- Ag5Al4 (P-1): SevenNet-0 (machine-learned potential) (remark: without LO-TO splitting) highest Γ-point phonon frequency 262 1/cm
- BaBi₂Se₆ (P3̄1m, no. 162): MACE-MPA-0 (machine-learned potential) (remark: without LO-TO splitting) highest Γ-point phonon frequency 170 1/cm
- Ba₂ScAgO₄ (P4/mmm, no. 123): SevenNet-0 (machine-learned potential) (remark: without LO-TO splitting) highest Γ-point phonon frequency 549 1/cm
- ScPt6Ag (P4/mmm): SevenNet-l3i5 (machine-learned potential) (remark: without LO-TO splitting) highest Γ-point phonon frequency 216 1/cm
- Rh₃Ni₅ (I4̄m2, no. 119): PET-OMat-S (machine-learned potential) (remark: without LO-TO splitting) highest Γ-point phonon frequency 249 1/cm
- KMgBi (P4/nmm, no. 129): PBEsol (remark: without LO-TO splitting) highest Γ-point phonon frequency 249 1/cm
- TaPt6Ga (P4/mmm): PBEsol (remark: without LO-TO splitting) highest Γ-point phonon frequency 183 1/cm
- Hf3Co2Pt2Si5 (Pmm2): MACE-MPA-0 (machine-learned potential) (remark: without LO-TO splitting) highest Γ-point phonon frequency 368 1/cm
- HfFeRhTl (F-43m): PBEsol (remark: without LO-TO splitting) highest Γ-point phonon frequency 199 1/cm
- PuRu (Pm3̄m, no. 221), uniaxially strained by +2.4% along [110]: PET-OMat-S (machine-learned potential) (remark: without LO-TO splitting) highest Γ-point phonon frequency 120 1/cm
- Zr₂MoSiC₄ (P3m1, no. 156): MACE-MPA-0 (machine-learned potential) (remark: without LO-TO splitting) highest Γ-point phonon frequency 690 1/cm
- PtBiS (P2₁3, no. 198): PET-MAD-S 1.6 (machine-learned potential) (remark: without LO-TO splitting) highest Γ-point phonon frequency 249 1/cm
- MgLi₂TiS₄ (I4̄2m, no. 121): PBEsol (remark: without LO-TO splitting) highest Γ-point phonon frequency 436 1/cm
- Cd₅OS₄ (I4̄m2, no. 119): MACE-MPA-0 (machine-learned potential) (remark: without LO-TO splitting) highest Γ-point phonon frequency 349 1/cm
- Sn3Pb2Si (P3m1): PET-OMAD-S (machine-learned potential) (remark: without LO-TO splitting) highest Γ-point phonon frequency 300 1/cm
- MoCu₈ (I4/mmm, no. 139): PBEsol (remark: without LO-TO splitting) highest Γ-point phonon frequency 267 1/cm
- WAu₄ (I4/m, no. 87): HSE06 (remark: without LO-TO splitting) highest Γ-point phonon frequency 151 1/cm
- TiCoPtAl (F4̄3m, no. 216): EAM (force field) (remark: without LO-TO splitting) highest Γ-point phonon frequency 241 1/cm
- BaAl₄ (I4/mmm, no. 139), +1.5% biaxial strain parallel to (001): PBEsol (remark: without LO-TO splitting) highest Γ-point phonon frequency 337 1/cm
- orthorhombic BeSiN₂: PBEsol (remark: without LO-TO splitting) highest Γ-point phonon frequency 929 1/cm
- RhGa2Al6 (P-62m): MACE-MPA-0 (machine-learned potential) (remark: without LO-TO splitting) highest Γ-point phonon frequency 282 1/cm
- ordered CdS₀.₅Se₀.₂₅Te₀.₂₅ (P3m1, no. 156), uniaxially strained by -2% along [0001]: PBEsol (remark: without LO-TO splitting) highest Γ-point phonon frequency 288 1/cm
- CaPt₂GeSi (P4/nmm, no. 129): MACE-MPA-0 (machine-learned potential) (remark: without LO-TO splitting) highest Γ-point phonon frequency 345 1/cm
- CaLaAuCd (F4̄3m, no. 216): r²SCAN (remark: without LO-TO splitting) highest Γ-point phonon frequency 166 1/cm
- SrZn₂Au₂Al₂ (R3̄m, no. 166): PET-OMat-S (machine-learned potential) (remark: without LO-TO splitting) highest Γ-point phonon frequency 277 1/cm
- Ta₂Ni₂Au (P4/mbm, no. 127): EAM (force field) (remark: without LO-TO splitting) highest Γ-point phonon frequency 290 1/cm
- Co₄NiPd₃ (R3̄m, no. 166): EAM (force field) (remark: without LO-TO splitting) highest Γ-point phonon frequency 279 1/cm
- C12H16Cl4N2O6Pt (P-1), at 2 GPa: PET-MAD-S 1.6+D3(BJ) (machine-learned potential) (remark: without LO-TO splitting) highest Γ-point phonon frequency 3678 1/cm
- SiS₂ (P2₁/c, no. 14): rVV10 (remark: without LO-TO splitting) highest Γ-point phonon frequency 598 1/cm; vs expt.: SiS2 (bulk chain structure of edge-sharing tetrahedra, Ibam): highest zone-centre phonon = 630 cm⁻¹ (Raman)
- Nb₅Ru (Cmmm, no. 65): SevenNet-l3i5 (machine-learned potential) (remark: without LO-TO splitting) highest Γ-point phonon frequency 210 1/cm
- Sr2Au6Ge (Fm-3m): PET-MAD-S 1.6 (machine-learned potential) (remark: without LO-TO splitting) highest Γ-point phonon frequency 182 1/cm
- Mg4Pt2PdCu (R-3m): PBEsol (remark: without LO-TO splitting) highest Γ-point phonon frequency 308 1/cm